## Ti4MoC4N in P63/mmc
DFT-r2SCAN results
magnetic moment: 0.00 μB per atom

## Mn$_{13}$Ge$_{2}$ in P-1, no. 2, (100) surface plane
DFT-r2SCAN results
surface energy: 1.33 J/m²

## hexagonal DyFe₆GaGe₅ in P6̄m2
DFT-r2SCAN results
shear modulus: 83 GPa
Young's modulus: 204 GPa

## MnGe in P63/mmc
DFT-r2SCAN results
largest atomic moment: 3.32 μB
magnetisation: 1.10 T
size of the spin polarisation at Fermi level: 25 %
measured: MnGe (B20, P213): ordered moment = 1.81 μB (for Mn, neutron powder diffraction), saturation moment per atom = 0.95 μB (in a saturating field, 5 K, approximate; field-induced technical saturation above about 13 T, helimagnet, magnetization curves)

## Ti$_{3}$PbO$_{7}$ in P2$_{1}$/m, no. 11
r2SCAN+rVV10 results
calculated band gap: 2.33 eV

## RaSiN2 in Cmce
DFT-HSE06 results
calculated least direct gap: 3.91 eV
calculated band gap with spin-orbit coupling: 3.82 eV

## RhSbS in P2$_{1}$3, no. 198
r2SCAN+rVV10 results
density: 7.71 g/cm³
energy above competing phases: -135 meV/atom
cohesive energy: 4.59 eV/atom
measured: density = 7.79 g/cm³ (pyrite type, 298 K, ordered, X-ray density)

## Na3SbO4 in P2/c, (10-1) surface
DFT-r2SCAN results
surface energy: 0.67 J/m²

## Ti5Si4 in Pnma
DFT-r2SCAN results
calculated band gap: 0.00 eV

## Zn$_{5}$SeS$_{4}$ in I-4m2, no. 119
DFT-HSE06 results
calculated band gap: 3.05 eV

## MnFe7 in I4/mmm, (001) surface
DFT-r2SCAN results
surface energy: 1.94 J/m²

## rhombohedral SbSiTe₃ in R3̄, (0001)-oriented surface
r2SCAN+rVV10 results
surface energy: 0.14 J/m²